Calculated properties

According to DFT (PBEsol), ScNbH2 [Pmmm] has a volume per atom of 11 Å³/atom.
At the DFT (PBEsol) level, ordered Hf0.25Zr0.25Ti0.5O2 [C222, no. 21] shows a volume per atom of 13 Å³/atom.
According to DFT (r2SCAN), HfSnS2Se2 [P3m1, no. 156] (at p = 1 GPa) has a computed band-gap energy of 0.9 eV.
At the DFT (PBE) level, SrAl2ZrO6 [R32, no. 155] (in the unit cell of BaAl2ZrO6) shows a computed lowest direct bandgap of 3.419 eV.
At the DFT (r2SCAN) level, ordered LiAl0.25Ga0.75O2 [P1, no. 1] (-1.2% biaxial strain parallel to (001)) shows a d_max from Al to its first coordination shell of 1.770 Å and a strain perpendicular to the (001) plane of 1.051 %.
According to DFT (PBEsol), Pd2AlSi2 [P-3m1, no. 164] (in the unit cell of Co2AlSi2) has an average DOS within approximately ±0.2 eV of the Fermi level of 0.242 states/eV per atom.
At the DFT (PBEsol) level, Sc6NiTe2 [P-62m, no. 189] (-1.6% [11-20] uniaxial strain) shows a volume per atom of 21 Å³/atom.
According to EAM (force field), AlW2 [Fmmm] (remark: doubtful: it relaxed to a cell whose proportions differ from the given one's by over 8%; without LO-TO splitting) has a highest phonon wavenumber at q = 0 (without LO–TO splitting) of 263 1/cm.
According to DFT (PBE), a two-dimensional (2D) nanosheet of GaS (gallium monosulfide) (+1.2% in-plane biaxial strain) has a mean nearest-neighbour distance of 2.387 Å, a thickness d from the bottommost to the topmost atom of 4.609 Å, a minimum distance from Ga to its nearest neighbors of 2.387 Å and a d_max from Ga to its first coordination shell of 2.473 Å.
At the DFT (PBEsol) level, InGaNAs [P3m1] (-0.5% biaxial strain in the (11-20) plane) shows a computed band-gap energy of 0.0 eV.
According to DFT-LDA, cubic germanium(II) telluride [Fm-3m, no. 225] has a bulk modulus B_0 of 60 GPa. In the lab, GeTe (R3m) shows a bulk modulus of 35 GPa (synchrotron powder XRD in a diamond anvil cell).
According to LDA+U, AgMnO2 [P63/mmc, no. 194] has a volume per atom of 12 Å³/atom.